Relaxed structures from a DFT study of interstitial Mn in ZrO2 (P21/c)

They can include metastable forms and reference structures, such as a clean host or a free molecule. Learned potentials proposed many of the starting structures, and made any amorphous part.

A periodic cell (MnO48Zr24, charge +3, atomic moments summing to 3.8 μB), relaxed in r2SCAN with forces of up to 0.16 eV/Å left:
73
Lattice="6.0144 -5.2253 -5.2696 6.0144 5.2253 -5.2696 3.4302 0 10.5104" pbc="T T T"
O 8.502 0.887 -7.057
Zr 10.178 -0.232 -6.736
Zr 7.308 2.385 -6.4
O 9.045 -1.782 -6.069
O 10.926 1.252 -5.346
O 6.275 -1.254 -5.205
O 11.402 -1.296 -5.151
O 6.309 4.018 -5.138
O 8.1 -3.617 -4.473
O 8.155 1.782 -4.481
Zr 9.894 -2.384 -4.151
Zr 9.928 2.74 -4.158
Zr 7.023 0.231 -3.816
Zr 12.104 0.189 -3.732
Zr 6.617 -5.003 -3.544
O 8.7 -0.886 -3.494
O 5.412 1.345 -2.802
O 5.222 -3.828 -2.66
O 10.515 1.319 -2.742
O 5.965 -1.401 -2.623
O 11.006 -1.362 -2.526
O 5.774 3.877 -2.48
O 7.634 -4.394 -1.824
O 7.661 0.827 -1.836
O 12.836 0.864 -1.821
Zr 4.571 -0.227 -1.74
O 2.553 0.805 -1.684
Zr 14.552 -0.208 -1.552
Zr 9.42 -0.23 -1.529
Zr 6.529 -2.842 -1.062
Zr 6.537 2.394 -1.103
O 8.249 3.472 -0.898
O 8.261 -1.778 -0.841
O 3.086 -1.606 -0.805
O 4.873 1.204 -0.143
O 10.06 1.268 -0.136
O 5.443 -1.295 0.049
Mn 2.593 0.004 -0.003
O 10.57 -1.269 0.095
O 7.258 -3.495 0.822
O 7.22 1.762 0.793
O 12.371 1.774 0.798
Zr 8.99 -2.392 1.086
Zr 8.983 2.825 1.073
Zr 6.079 0.206 1.512
Zr 11.21 0.229 1.489
O 2.62 -0.805 1.673
O 7.794 -0.865 1.779
O 12.968 -0.83 1.797
O 7.825 4.355 1.797
O 9.695 -3.876 2.527
O 4.466 1.335 2.502
O 9.625 1.361 2.486
O 4.921 -1.35 2.702
O 10.116 -1.321 2.701
O 10.15 3.89 2.728
O 6.791 0.869 3.431
Zr 3.413 -0.184 3.731
Zr 8.526 -0.19 3.691
Zr 5.626 -2.834 4.142
Zr 10.704 -2.741 4.116
Zr 5.633 2.398 4.157
O 7.358 -1.732 4.406
O 7.395 3.462 4.436
O 4.059 1.255 5.142
O 9.229 1.294 5.109
O 9.175 -3.932 5.179
O 4.543 -1.257 5.357
O 6.368 1.749 6.126
Zr 8.089 -2.387 6.289
Zr 8.078 2.829 6.332
Zr 5.188 0.183 6.769
O 6.981 -0.836 7.054

A periodic cell (MnO48Zr24, atomic moments summing to 2.8 μB), relaxed in r2SCAN with forces of up to 0.13 eV/Å left:
73
Lattice="6.0144 -5.2253 -5.2696 6.0144 5.2253 -5.2696 3.4302 0 10.5104" pbc="T T T"
O 8.5 0.828 -7.091
Zr 10.251 -0.214 -6.816
Zr 7.338 -2.823 -6.392
Zr 7.355 2.39 -6.388
O 9.09 -1.755 -6.109
O 10.935 1.258 -5.4
O 6.263 -1.263 -5.191
O 11.441 -1.234 -5.19
O 6.233 3.947 -5.169
O 8.097 1.731 -4.482
O 8.036 -3.389 -4.37
Zr 9.849 -2.287 -4.182
Zr 9.867 2.772 -4.227
Zr 6.918 0.226 -3.767
Zr 12.096 0.224 -3.761
O 8.671 -0.792 -3.477
O 5.35 1.347 -2.778
O 10.517 1.338 -2.769
O 5.288 -3.872 -2.745
O 5.867 -1.373 -2.585
O 10.992 -1.336 -2.539
O 5.796 3.871 -2.53
O 7.647 -4.402 -1.825
O 2.512 0.868 -1.799
O 7.661 0.871 -1.825
O 12.832 0.87 -1.838
Zr 4.289 -0.235 -1.613
Zr 14.556 -0.228 -1.56
Zr 9.4 -0.204 -1.55
Zr 6.5 -2.831 -1.14
Zr 6.483 2.392 -1.114
O 3.096 -1.825 -0.885
O 8.252 -1.769 -0.871
O 8.218 3.467 -0.828
O 4.899 1.287 -0.135
O 10.061 1.269 -0.143
O 5.463 -1.299 0.059
O 10.554 -1.271 0.083
O 7.251 -3.486 0.789
Mn 3.407 0.326 0.772
O 7.235 1.75 0.798
O 12.385 1.746 0.786
Zr 8.982 -2.401 1.069
Zr 8.973 2.818 1.089
Zr 0.805 0.203 1.547
Zr 6.081 0.204 1.513
Zr 11.213 0.214 1.489
O 2.526 -1.011 1.835
O 7.806 -0.89 1.786
O 12.95 -0.861 1.757
O 7.803 4.354 1.788
O 9.631 -3.885 2.49
O 4.444 1.344 2.474
O 9.626 1.336 2.484
O 10.128 -1.357 2.708
O 4.936 -1.347 2.734
O 10.123 3.878 2.719
O 6.797 0.858 3.433
Zr 8.549 -0.222 3.702
Zr 3.374 -0.245 3.764
Zr 5.626 -2.834 4.133
Zr 5.622 2.392 4.134
O 7.363 -1.75 4.402
O 7.351 3.467 4.403
O 9.191 -3.959 5.112
O 4.045 1.25 5.129
O 9.188 1.262 5.113
O 4.529 -1.275 5.367
O 6.355 1.75 6.064
Zr 8.115 -2.395 6.318
Zr 8.099 2.818 6.329
Zr 5.189 0.212 6.777
O 6.923 -0.876 7.012

A periodic cell (MnO48Zr24, charge -3), relaxed in HSE06 with forces of up to 0.11 eV/Å left:
73
Lattice="6.0144 -5.2253 -5.2696 6.0144 5.2253 -5.2696 3.4302 0 10.5104" pbc="T T T"
O 8.467 0.846 -7.066
Zr 10.256 -0.217 -6.781
Zr 7.362 2.432 -6.398
Zr 7.372 -2.815 -6.318
O 9.125 -1.777 -6.124
O 10.896 1.262 -5.356
O 11.494 -1.24 -5.215
O 6.257 -1.136 -5.194
O 6.227 3.991 -5.178
O 8.276 -3.704 -4.53
O 8.089 1.854 -4.486
Zr 9.902 -2.411 -4.188
Zr 9.853 2.871 -4.176
Zr 12.072 0.231 -3.778
Zr 6.908 0.374 -3.782
Mn 7.372 -2.237 -3.665
Zr 6.868 -4.928 -3.649
O 8.714 -0.694 -3.591
O 5.32 1.388 -2.789
O 10.507 1.369 -2.767
O 5.138 -3.955 -2.682
O 5.9 -1.319 -2.588
O 11.089 -1.288 -2.557
O 5.794 3.869 -2.544
O 2.562 0.852 -1.878
O 7.669 0.899 -1.868
O 12.846 0.898 -1.879
O 7.615 -4.527 -1.69
Zr 9.405 -0.263 -1.616
Zr 4.256 -0.219 -1.592
Zr 14.577 -0.209 -1.583
Zr 6.498 -2.859 -1.137
Zr 6.493 2.409 -1.13
O 3.078 -1.724 -0.843
O 8.161 -1.678 -0.779
O 8.276 3.412 -0.85
O 10.078 1.23 -0.163
O 4.979 1.255 -0.172
O 5.374 -1.255 0.09
O 10.537 -1.293 0.069
O 7.26 -3.49 0.804
O 7.271 1.73 0.771
O 12.383 1.697 0.765
Zr 8.97 -2.394 1.076
Zr 8.977 2.832 1.056
Zr 6.064 0.235 1.494
Zr 11.197 0.209 1.491
O 2.649 -0.891 1.845
O 7.765 -0.887 1.816
O 12.896 -0.895 1.794
O 7.809 4.341 1.768
O 9.635 -3.903 2.464
O 4.529 1.267 2.533
O 9.636 1.36 2.457
O 4.997 -1.36 2.734
O 10.085 -1.328 2.674
O 10.134 3.885 2.708
O 6.859 0.927 3.391
Zr 3.398 -0.24 3.713
Zr 8.54 -0.214 3.688
Zr 5.642 -2.856 4.142
Zr 5.613 2.4 4.119
O 7.357 -1.722 4.422
O 7.329 3.534 4.425
O 9.126 -3.977 5.065
O 4.055 1.278 5.12
O 9.201 1.348 5.079
O 4.541 -1.263 5.361
O 6.401 1.727 6.003
Zr 8.177 -2.444 6.313
Zr 8.102 2.892 6.31
Zr 5.234 0.238 6.777
O 6.945 -0.886 7.051

A periodic cell (MnO48Zr24, charge -3, net moment 2 μB), relaxed in DD-RSH-CAM with forces of up to 0.13 eV/Å left:
73
Lattice="6.0144 -5.2253 -5.2696 6.0144 5.2253 -5.2696 3.4302 0 10.5104" pbc="T T T"
O 8.491 0.852 -7.115
Zr 10.262 -0.224 -6.821
Zr 7.377 -2.823 -6.415
Zr 7.372 2.409 -6.407
O 9.105 -1.768 -6.144
O 11.511 -1.23 -5.259
O 10.782 1.201 -5.305
O 6.299 -1.288 -5.185
O 6.215 3.964 -5.21
O 8.206 -3.524 -4.564
O 8.087 1.838 -4.522
Zr 9.989 -2.417 -4.263
Zr 9.777 2.857 -4.153
Zr 6.879 0.344 -3.751
Zr 6.834 -4.963 -3.739
Zr 12.036 0.204 -3.737
O 8.754 -0.715 -3.584
Mn 7.697 -2.357 -2.953
O 5.164 -3.945 -2.7
O 5.203 1.367 -2.745
O 10.525 1.404 -2.743
O 11.194 -1.33 -2.632
O 5.804 3.886 -2.583
O 5.825 -1.336 -2.526
O 7.682 -4.273 -1.91
O 2.512 0.863 -1.87
O 7.652 0.889 -1.876
O 12.848 0.896 -1.858
Zr 9.46 -0.268 -1.644
Zr 4.259 -0.207 -1.584
Zr 14.55 -0.234 -1.592
Zr 6.512 2.401 -1.189
Zr 6.305 -2.835 -0.915
O 3.068 -1.729 -0.851
O 8.245 3.505 -0.862
O 8.099 -1.72 -0.83
O 5.004 1.257 -0.173
O 10.11 1.272 -0.146
O 10.528 -1.277 0.08
O 5.303 -1.236 0.159
O 7.282 1.738 0.745
O 7.261 -3.529 0.819
O 12.424 1.71 0.757
Zr 8.957 -2.4 1.027
Zr 8.982 2.839 1.046
Zr 6.104 0.23 1.5
Zr 11.217 0.226 1.474
O 7.78 -0.914 1.816
O 12.909 -0.909 1.774
O 2.608 -0.841 1.81
O 7.827 4.354 1.783
O 9.67 -3.868 2.443
O 9.648 1.353 2.443
O 4.585 1.274 2.458
O 10.099 -1.343 2.698
O 10.121 3.882 2.704
O 4.944 -1.331 2.761
O 6.86 0.896 3.383
Zr 3.368 -0.187 3.67
Zr 8.544 -0.231 3.706
Zr 5.637 -2.832 4.15
Zr 5.582 2.412 4.095
O 7.363 -1.717 4.445
O 7.327 3.526 4.42
O 9.22 -3.955 5.069
O 4.031 1.274 5.09
O 9.204 1.277 5.058
O 4.532 -1.258 5.362
O 6.374 1.711 5.989
Zr 8.178 -2.426 6.339
Zr 8.106 2.838 6.296
Zr 5.227 0.219 6.746
O 6.937 -0.881 7.05

A periodic cell (MnO48Zr24, net moment 3 μB), relaxed in DD-RSH-CAM with forces of up to 0.12 eV/Å left:
73
Lattice="6.0144 -5.2253 -5.2696 6.0144 5.2253 -5.2696 3.4302 0 10.5104" pbc="T T T"
O 8.503 0.847 -7.105
Zr 10.225 -0.213 -6.766
Zr 7.317 -2.77 -6.379
Zr 7.353 2.361 -6.387
O 9.054 -1.715 -6.061
O 10.948 1.269 -5.355
O 6.25 -1.269 -5.197
O 11.393 -1.248 -5.129
O 6.197 3.922 -5.135
O 8.112 -3.426 -4.45
O 8.149 1.715 -4.489
Zr 9.85 -2.359 -4.161
Zr 9.883 2.768 -4.173
Zr 6.976 0.212 -3.786
Zr 12.109 0.216 -3.736
Zr 6.734 -5.02 -3.57
O 8.701 -0.842 -3.447
O 10.548 1.338 -2.761
O 5.441 1.363 -2.822
O 5.207 -3.827 -2.674
O 5.983 -1.4 -2.611
O 10.97 -1.352 -2.499
O 5.744 3.857 -2.46
O 7.696 0.89 -1.853
O 12.86 0.894 -1.857
O 7.663 -4.339 -1.809
O 2.556 0.908 -1.842
Zr 4.451 -0.213 -1.717
Zr 9.402 -0.221 -1.533
Zr 14.557 -0.229 -1.536
Zr 6.478 -2.811 -1.089
Zr 6.522 2.391 -1.102
O 3.073 -1.792 -0.824
O 8.222 -1.721 -0.802
O 8.211 3.524 -0.795
O 10.097 1.272 -0.156
O 4.983 1.301 -0.144
Mn 2.6 0.011 0.003
O 5.437 -1.289 0.104
O 10.533 -1.273 0.116
O 7.27 -3.514 0.792
O 7.292 1.712 0.771
O 12.411 1.714 0.756
Zr 8.969 -2.394 1.08
Zr 8.981 2.836 1.084
Zr 6.072 0.224 1.499
Zr 11.228 0.221 1.494
O 2.614 -0.913 1.834
O 7.772 -0.895 1.815
O 12.933 -0.892 1.813
O 7.794 4.318 1.849
O 9.679 -3.877 2.49
O 4.489 1.332 2.474
O 9.659 1.351 2.46
O 4.94 -1.348 2.733
O 10.085 -1.339 2.722
O 10.127 3.891 2.755
O 6.822 0.905 3.38
Zr 3.386 -0.211 3.724
Zr 8.525 -0.215 3.694
Zr 5.648 -2.833 4.149
Zr 5.632 2.386 4.144
O 7.346 -1.711 4.435
O 7.322 3.509 4.458
O 9.184 -3.938 5.119
O 9.239 1.249 5.089
O 4.075 1.266 5.117
O 4.526 -1.268 5.379
O 6.404 1.698 6.025
Zr 8.137 -2.414 6.316
Zr 8.091 2.829 6.332
Zr 5.214 0.207 6.775
O 6.95 -0.895 7.036
